Computed values

crystal & symmetry & case & functional & remark & result & measured \\
\hline
Cs$_{2}$CuF$_{4}$ & Cmce & at 300 K & r²SCAN & - & lattice thermal conductivity within one 100 nm grain (a) 0.73 W/(m K); lattice thermal conductivity within one 100 nm grain (b) 1.2 W/(m K); lattice thermal conductivity within one 100 nm grain (c) 1.2 W/(m K) & - \\
InO & I4/mmm & - & r²SCAN & - & mean phonon frequency (In) 152 cm-1; mean phonon frequency (O) 409 cm-1 & - \\
MnThSe$_{3}$ & Cmcm & - & r²SCAN & - & isochoric specific heat at 298 K 0.230 J/(g K) & - \\
Cu$_{2}$CrS$_{4}$ & P$\bar{4}$2m & - & r2SCAN+rVV10 & - & rms displacement along one axis at 298 K (Cu) 0.119 Å; rms displacement along one axis at 298 K (Cr) 0.090 Å; rms displacement along one axis at 298 K (S) 0.112 Å & - \\
InHfSbO$_{6}$ & P$\bar{3}$1c & - & r²SCAN & - & vibrational free energy (50 K) 68 meV/atom; vibrational free energy (100 K) 67 meV/atom; vibrational free energy (200 K) 58 meV/atom; vibrational free energy (298 K) 42 meV/atom; vibrational free energy (600 K) -43 meV/atom; vibrational free energy (1000 K) -210 meV/atom & - \\
CaZnSn & P6$_{3}$mc & - & r²SCAN & - & resistivity at 300 K (a) 32 μΩ cm; resistivity at 300 K (c) 62 μΩ cm & - \\
Cr$_{2}$SeS$_{3}$ & P3m1 & - & r2SCAN+rVV10 & - & rms displacement at 298 K (Cr, c) 0.096 Å; rms displacement at 298 K (Cr, perpendicular to c) 0.073 Å; rms displacement at 298 K (Se, c) 0.097 Å; rms displacement at 298 K (Se, perpendicular to c) 0.084 Å; rms displacement at 298 K (S, c) 0.096 Å; rms displacement at 298 K (S, perpendicular to c) 0.084 Å & - \\
ZnNiSnO$_{4}$ & Imma & - & HSE & - & electronic permittivity 3.91; refractive index 1.98; birefringence 0.068; reflectance below the gap 0.108; electronic polarisability 9.36 Å³ per formula unit & - \\
CsCl-type VRu & - & - & r²SCAN & - & mean on site force constant (V) 134 N/m; mean on site force constant (Ru) 130 N/m & - \\
Ba$_{2}$BiFeS$_{5}$ & Pnma & - & r2SCAN+rVV10 & - & vibrational free energy (50 K) 30 meV/atom; vibrational free energy (100 K) 26 meV/atom; vibrational free energy (200 K) 4 meV/atom; vibrational free energy (298 K) -28 meV/atom; vibrational free energy (600 K) -169 meV/atom; vibrational free energy (1000 K) -415 meV/atom & - \\
Gd(OH)2Cl & P21/m & - & r²SCAN & - & volume 12.1 Å³/atom & volume 12.16 Å³/atom (293 K, diffraction) \\
Sr2MgP2 & Cmc21 & - & r2SCAN and r2SCAN+rVV10 & - & static dielectric constant 13.5 & - \\
Ba3ZnIr2O9 & P63/mmc & - & r²SCAN & - & rms displacement along one axis at 0 K (Ba) 0.037 Å; rms displacement along one axis at 0 K (Zn) 0.042 Å; rms displacement along one axis at 0 K (Ir) 0.027 Å; rms displacement along one axis at 0 K (O) 0.060 Å & - \\
ZnSeO$_{3}$ & P2$_{1}$/c & - & r²SCAN & without LO-TO splitting & highest zone-center phonon frequency 841 cm-1 & - \\
NbSe2Br2 & C2/m & - & r2SCAN+SOC & The undoped crystal's own electrons and holes change the coefficient by 10 μV/K or more up to 10¹⁹ per cm³ at 900 K, and the second set's often at heavier doping and lower temperature too. Those values, of which some even have their sign reversed, hang on the gap, and on giving electrons and holes the same relaxation time. r2SCAN usually makes a gap too narrow. HSE06 gives these bands a gap of 1.73 eV & undoped conductivity over relaxation time (600 K) 0.00077 ×10¹⁸ per Ω m s; undoped conductivity over relaxation time (900 K) 0.036 ×10¹⁸ per Ω m s & - \\
SeO$_{2}$ & P4$_{1}$2$_{1}$2 & - & r²SCAN & - & powder d 0.00 pm/V; largest d with pump and harmonic polarised alike 0.00 pm/V & - \\
BaY2Se4 & Pnma & - & r2SCAN+rVV10 & - & mean on site force constant (Ba) 69 N/m; mean on site force constant (Y) 119 N/m; mean on site force constant (Se) 91 N/m & - \\
chalcopyrite MgSiP$_{2}$ & I$\bar{4}$2d & - & r²SCAN & - & highest mode slope 7.8 cm-1/GPa; highest mode Gruneisen parameter 1.27; least Gruneisen parameter of modes from 50 cm-1 -1.2; bulk modulus 78 GPa & - \\
Cu$_{2}$CdSiS$_{4}$ & I$\bar{4}$2m & - & r²SCAN & - & strongest infrared line 478 cm-1; strongest infrared line's intensity 1116 km/mol; total infrared intensity 2317 km/mol; highest polar longitudinal frequency 532 cm-1 & - \\
PtCr$_{2}$O$_{6}$ & Pnnm & at 300 K & r2SCAN+U & - & frequency below which heat is carried (50%) 75 cm-1; frequency below which heat is carried (90%) 169 cm-1 & - \\
O3-NaScO2 & R-3m & - & r²SCAN & - & formation energy -3.11 eV/atom & - \\
Ag$_{2}$TeSe & Cm & hole-type charge carriers & HSE06+SOC & - & Seebeck coefficient at 900 K (doping 1e+18 per cm³) -26 μV/K; Seebeck coefficient at 900 K (doping 1e+19 per cm³) -26 μV/K; Seebeck coefficient at 900 K (doping 1e+20 per cm³) -23 μV/K; Seebeck coefficient at 900 K (doping 1e+21 per cm³) 23 μV/K & - \\
Lu$_{2}$TiO$_{5}$ & C2/c & conduction electrons & HSE06+SOC & - & Seebeck coefficient at 600 K (doping 1e+18 per cm³) -772 μV/K; Seebeck coefficient at 600 K (doping 1e+19 per cm³) -574 μV/K; Seebeck coefficient at 600 K (doping 1e+20 per cm³) -376 μV/K; Seebeck coefficient at 600 K (doping 1e+21 per cm³) -181 μV/K & - \\
defect zinc-blende Si$_{3}$P$_{4}$ & - & conduction electrons & r2SCAN+SOC & The undoped crystal's own electrons and holes change the coefficient by 10 μV/K or more up to 10¹⁸ per cm³ at 600 K and up to 10¹⁹ at 900 K, and the second set's often at heavier doping and lower temperature too. Those values hang on the gap, and on giving electrons and holes the same relaxation time. r2SCAN usually makes a gap too narrow. HSE06 gives these bands a gap of 1.02 eV & Seebeck coefficient at 600 K (doping 1e+18 per cm³) -459 μV/K; Seebeck coefficient at 600 K (doping 1e+19 per cm³) -386 μV/K; Seebeck coefficient at 600 K (doping 1e+20 per cm³) -199 μV/K; Seebeck coefficient at 600 K (doping 1e+21 per cm³) -74 μV/K & - \\